Simulation summary

The (11-20) facet of Al₃As₂Sb in P3m1 (thickness t = 4.1 Å) was studied in r2SCAN, where its EA equals 3.61 eV.
Within SevenNet-l3i5 (machine-learned potential), a neutral Au vacancy (VAu) in KRbAu₂ in Fm-3m (relative to the pure elements, supercell of 32 atoms) is found to have an energy of formation of 0.19 eV.
Zn on the In site (ZnIn) in InAlSb₂ in P3m1 (x_Zn = 25%) was studied in PBEsol, where its calculated width of the largest electronic gap close to EF equals 0.478 eV and its calculated E_LUMO − E_HOMO equals 0.000 eV.
Within PBE, Al on the Zn site (AlZn) (site 1 of 2) in Mg₃CdZn₂O₆ in P3m1 (1-in-6 replacement) is found to have a cell parameter a of 3.341 Å, a c-axis lattice parameter of 16.03 Å, an average nearest-neighbor distance at the 4-coordinate dopant site of 1.822 Å and a volume change per atom of -0.508 %.
Experimentally, In (phase not stated) has a mean surface energy of 0.674 J/m² (high temperature, printed temperature unit doubtful). The (10-11) facet of In in R-3m (thickness t = 14.4 Å) was studied in PBE, where its surface energy per unit area equals 0.30 J m-2.
Within HSE06, a neutral Zn vacancy (VZn) in Mg₂CdZnO₄ in P3m1 (32-atom supercell) is found to have a calculated width of the largest electronic gap close to EF of 1.525 eV, a calculated E_LUMO − E_HOMO of 0.151 eV, a total magnetization of the cell of 2 μB and a maximum site-projected spin moment of 0.456 μB.
The (100) facet of Mg₂Sn₃O₈ in C2/m (thickness t = 14.8 Å) was studied in rigid-ion Morse (force field), where its surface energy per unit area equals 0.60 J m-2.
Within PW91, the (010) surface of Ga2AlAs3 in Imm2 (18.3 Å film) is found to have a VBM depth below vacuum of 5.00 eV.
Experiment gives AlAs (F-43m) a bulk modulus of 74.4 GPa (zincblende). Within LDA, cubic AlAs is found to have a compression modulus of 74 GPa.
The (11-20) facet of Ge₅Si₂C₃ in R3m (thickness t = 3.5 Å) was studied in LDA, where its work function Φ equals 4.85 eV.
The (0001) facet of Cu₃Sn in P6₃/mmc (thickness t = 8.6 Å) was studied in PBEsol (remark: doubtful: it includes the strain energy of another functional's geometry), where its surface energy per unit area equals 1.20 J m-2.
Within PBE, the (100) facet of HfTiO₄ in Pmn2₁ (thickness t = 3.9 Å) is found to have a VBM depth below vacuum of 7.56 eV.
Experimentally, bulk SiO2 (phase not stated) has a band gap of 9.0 eV (300 K). Within HSE06@PBE, the (110) facet of orthorhombic tridymite (SiO₂) in C222₁ (thickness t = 4.4 Å) is found to have a calculated Eg of 7.23 eV.
As measured, WMoS2Se2 (alloy, P63/mmc) has an optical gap of 1.74 eV (nanostructure, UV-Vis absorbance). Within HSE06@PBE, WMoS₂Se₂ in Pm is found to have a calculated Eg of 1.31 eV.
A 2D sheet of SbTaSe₄ in Cm (2 layers thick) was studied in LDA, where its work function Φ equals 5.66 eV.
Within r2SCAN, Cd on the Bi site (CdBi) in BiTaN₂S in P-6m2 (1-in-6 replacement) is found to have a substitutional energy of -0.60 eV.
Within PBEsol, the (010) facet of In₂AlN₃ in Imm2 (thickness t = 15.2 Å) is found to have a surface energy per unit area of 1.66 J m-2.
N substituting for O (site 2 of 4) in BaSrTi2O6 in P4mm (1 in 24) was studied in SevenNet-0 (machine-learned potential), where its substitutional energy equals 4.59 eV.
Cu3Ni in Pm-3m was studied in PET-OMat-S (machine-learned potential), where its cell volume per atom equals 11.5 Å3/atom.
Ta₂NbC₃ in P-62m was studied in PBEsol, where its cell parameter a equals 5.245 Å, its c-axis lattice parameter equals 2.996 Å, its density equals 11.42 g/cm³, its average nearest-neighbor distance equals 2.155 Å and its separation of the closest pair of atoms equals 2.141 Å.
Within PBE, MgScGe₂ in Amm2 is found to have a DOS within ~0.2 eV of EF of 0.452 states/eV per atom and a mean carrier speed at the Fermi energy of 4.352 10⁵ m/s.
The (11-20) facet of B₂NP in R3m (thickness t = 8.7 Å) was studied in HSE06, where its calculated Eg equals 1.18 eV.
Within PBEsol, the (110) facet of B1 LiCl (thickness t = 7.2 Å) is found to have a surface energy per unit area of 0.35 J m-2.
Pd₄AuAgSn₄ in Pm was studied in r2SCAN, where its cell parameter a equals 5.642 Å, its length of lattice vector b equals 4.498 Å, its c-axis lattice parameter equals 7.703 Å and its cell angle beta (conventional cell) equals 90.52 degrees.